DFT results

According to MACE-MPA-0 (machine-learned potential), YScInN<sub>3</sub> (space group Imm2, No. 44) (remark: without LO-TO splitting) has an ω<sub>max</sub>(Γ) of 508 cm⁻¹.
At the PBE level, Rb<sub>2</sub>Na<sub>2</sub>PBr (space group P4mm, No. 99) (remark: without LO-TO splitting) shows an ω<sub>max</sub>(Γ) of 235 cm⁻¹.
According to Stillinger-Weber (force field), Hg6S3Se2Te (space group P3m1) (remark: without LO-TO splitting) has an ω<sub>max</sub>(Γ) of 338 cm⁻¹.
At the PBE level, ordered Hg<sub>0.5</sub>Zn<sub>0.5</sub>S (space group P3m1, No. 156) (lattice fixed to that of HgZnSe<sub>2</sub>) (remark: without LO-TO splitting) shows an ω<sub>max</sub>(Γ) of 247 cm⁻¹.
At the PET-OMat-S (machine-learned potential) level, cubic Laves phase ZrMo<sub>2</sub> (ε<sub>biax</sub> = +0.8% in the (001) plane) (remark: without LO-TO splitting) shows an ω<sub>max</sub>(Γ) of 317 cm⁻¹.
According to PET-OMAD-S+D3(BJ) (machine-learned potential), PbSnAs<sub>2</sub> (space group R3m, No. 160) (remark: without LO-TO splitting) has an ω<sub>max</sub>(Γ) of 242 cm⁻¹.
At the r²SCAN level, tetragonal WSi2 (space group I4/mmm) (-3.6% biaxial strain in the (001) plane) (remark: doubtful: differences from other cells or methods may come from unequal k-meshes, smearings or other settings; without LO-TO splitting) shows an ω<sub>max</sub>(Γ) of 453 cm⁻¹. Experimentally, WSi2 (I4/mmm) has a highest zone-centre phonon of 450 cm⁻¹ (film, Raman scattering).
At the PBEsol level, GeSi<sub>2</sub>N<sub>4</sub> (space group P2<sub>1</sub>/m, No. 11) (remark: without LO-TO splitting) shows an ω<sub>max</sub>(Γ) of 1010 cm⁻¹.